compound	symmetry	case	functional	remark	result	experimental value
LiO2 (lithium superoxide)	Pbca, orthorhombic	-	r2SCAN+rVV10	-	formation energy from the elements -1.00 eV atom⁻¹	-
LiCoPO4 (lithium cobalt phosphate)	Cc, monoclinic	-	HSE06 hybrid DFT	-	computed band gap 5.27 eV	LiCoPO4 (Pnma): optical gap 4.6 eV (powder, main absorption edge in diffuse reflectance)
MgMn4Ge3	P4/nmm, tetragonal	-	r2SCAN meta-GGA	the magnetic order is undecided	net spin moment 0.26 Bohr magnetons per atom	-
Ti5Nb2Mn9Zn2	P1, triclinic	-	r2SCAN meta-GGA	-	incompressibility 81 GPa	-
Zr2TiN4	Pca21, orthorhombic	spin-paired calculation	r2SCAN meta-GGA	-	average volume per atom 11.4 A^3/atom	-
PbMg2O4	P4122	-	HSEsol	-	computed direct band gap 3.09 eV; density ρ 6.37 g/cm3	-
Fe6CoRhPt	P-3m1, trigonal	(0001) surface	r2SCAN meta-GGA	-	WF 3.82 eV	-
PbTiO4	Pc, monoclinic	-	r2SCAN+rVV10	-	density ρ 7.55 g/cm3; decomposition energy ΔEd (compound minus competing phases) 7 meV atom⁻¹; energy of cohesion 5.43 eV atom⁻¹	-
La2AlO4	P63/mmc, hexagonal	-	r2SCAN meta-GGA	-	average volume per atom 14.6 A^3/atom	-
V8C7	I41/amd, tetragonal	spin-paired calculation	r2SCAN meta-GGA	-	density ρ 5.75 g/cm3; energy of cohesion 6.64 eV atom⁻¹; N(EF) 0.546 per eV per atom	V8C7 (cubic, P4332): density 5480 kg/m³
CuHgFeS3	C2, monoclinic	-	r2SCAN meta-GGA	-	highest magnetic moment on any atom 3.45 μB; saturation magnetic polarisation Js 0.00 T; energy of the lowest non-ferromagnetic order relative to the ferromagnetic state -220 meV per magnetic atom	-
NaAgSn2F10·2H2O	C2/m, monoclinic	(001) surface	r2SCAN meta-GGA	-	specific surface energy 0.18 J m-2	-